Simulation summary

## rhombohedral BaO3Ti [R3m], under uniaxial strain of -3% in the [0001] direction
DFT-PBEsol results
average transverse strain: 0.450 %

## AlAsGa2Sb2 [P3m1]
MACE-MPA-0 (machine-learned potential) results
Hill-averaged shear modulus GH: 26.63 GPa
Young's modulus (Voigt–Reuss–Hill average): 68.49 GPa
C11: 95.24 GPa
C12: 34.91 GPa
C13: 28.43 GPa
C33: 106.4 GPa

## ordered Sn0.5Ge0.5O2 [Cmmm], +2% equibiaxial strain in (001)
PET-OMat-S (machine-learned potential) results
lowest zone-centre optic mode frequency (negative when imaginary): 106.3 1/cm

## OPb, ultrathin sheet, ε_biax = +1.5% in plane
DFT-PBEsol results
ionisation energy: 4.87 eV

## MnCoNi6 [P4/mmm], -0.8% biaxial strain in the (001) plane
AM05 results
calculated energy gap: 0.00 eV

## Sc4Mn7Al [P-3m1], -3% uniaxial strain along [11-20], other dimensions held
DFT-r2SCAN results
calculated energy gap: 0.00 eV

## HfReS2Se2 [P-6m2], on the lattice of MoReS2Se2
DFT-r2SCAN results
density of states within about 0.2 eV of the Fermi energy: 0.486 states/eV per atom
spin polarization near EF: 29.04 %
max. atomic spin moment ms: 0.621 μB

## ordered Sn0.125Ge0.125Si0.75 [Amm2]
DFT-PBE results
remark: doubtful: the gap is so narrow that the bands may be crossed or inverted
calculated energy gap: 0.06 eV

## AuCl6Cs2Na [I4/mmm], +2.4% biaxial strain in (110), no Poisson relaxation
HSE06@PBE results
calculated Eg^dir: 2.341 eV

## Al7Te10 [R32]
DFT-PBE results
heat of formation: -0.44 eV/atom

## ordered Sc0.5Al0.5N [P3m1], P = 5 GPa
PET-OMat-S (machine-learned potential) results
volume per atom: 12.2 Å³ per atom

## O6Pb2ScTa [P4/mmm]
DFT-HSE06 results
calculated energy gap: 3.12 eV

## BMnO5P [P3_121]
PBE+U results
magnetic moment: 0.21 Bohr magnetons per atom

## AlN [Fm-3m], on the lattice of TiN
DFT-PBEsol results
average nearest-neighbor distance: 2.102 Å
⟨d⟩ from the Al site to its 6 NNs: 2.102 Å

## ordered InTe0.5Se0.5 [Cm]
PBE0@PBE results
calculated energy gap: 1.45 eV

## VMn3O8 [Pmmm], +1.5% biaxial strain in the (010) plane
DFT-PBE results
remark: doubtful
longest O bond length in the first coordination shell: 1.972 Å
perpendicular strain ε⊥ along the (010) normal: -0.510 %

## Hg2Ga [P-62m]
DFT-PBEsol results
heat of formation: 0.03 eV/atom

## Ge2HfNi [Pmc2_1]
DFT-PBE results
K0: 109 GPa

## CIn2KSb [P4mm], +3% equibiaxial strain in (001)
DFT (LDA) results
density of states within about 0.2 eV of the Fermi energy: 0.369 states/eV per atom

## ordered WS1.25Te0.75 [Cm], -2.4% equibiaxial strain in (100)
MACE-MPA-0+D3(BJ) (machine-learned potential) results
volume per atom: 19.5 Å³ per atom

## anti-Th3P4-type Bi3La4
DFT-PBEsol results
heat of formation: -0.96 eV/atom

## Al5BN3P3 [Cm]
DFT-PBEsol results
density of states within about 0.4 eV of the Fermi energy: 0.069 states/eV per atom

## CoMnNiPd [Pmmm], -1% equibiaxial strain in (100)
DFT-PBE results
density of states within about 0.2 eV of the Fermi energy: 1.045 states/eV per atom
Fermi velocity averaged over the Fermi surface: 2.708 10⁵ m/s
spin polarization near EF: -44.36 %
max. atomic spin moment ms: 3.371 μB
strain energy Es: 1.670 meV atom⁻¹
⟨σ∥⟩ (tension positive): -1.869 GPa

## PbS, ultrathin sheet, in the SnS lattice
HSE06@PBE results
electron affinity: 2.87 eV

## Ir2AgCuAl12 [P3m1]
PET-MAD-S 1.6 (machine-learned potential) results
volume per atom: 15.8 Å³ per atom

## AlBi2FeO6 [R3]
DFT-PBE results
max. atomic spin moment ms: 3.722 μB

## cubic HfO2 [Fm-3m], P = 12 GPa
DFT-PBE results
lowest zone-centre optic mode frequency (negative when imaginary): 270.7 1/cm
direction-averaged optical dielectric constant: 5.220
observed: HfO2 (phase not stated) at ambient pressure: electronic permittivity 4 (refractive index squared)

## WNb2C3 [P-3m1], at 7.5 GPa
DFT-PBE results
volume per atom: 10.7 Å³ per atom

## PbMgSeTe [R3m]
rVV10 results
lowest zone-centre optic mode frequency (negative when imaginary): 32.56 1/cm

## rutile F2Zn [P4_2/mnm]
DFT-PBEsol results
calculated energy gap: 3.35 eV
observed: band gap 7.0 eV

## Pb2Rh [I4/mcm]
PET-MAD-S 1.6 (machine-learned potential) results
volume per atom: 22.3 Å³ per atom
observed: volume 21.64 Å³/atom (diffraction)

## NbSe8W3 [Pmm2]
r2SCAN+rVV10 results
density of states within about 0.4 eV of the Fermi energy: 0.261 states/eV per atom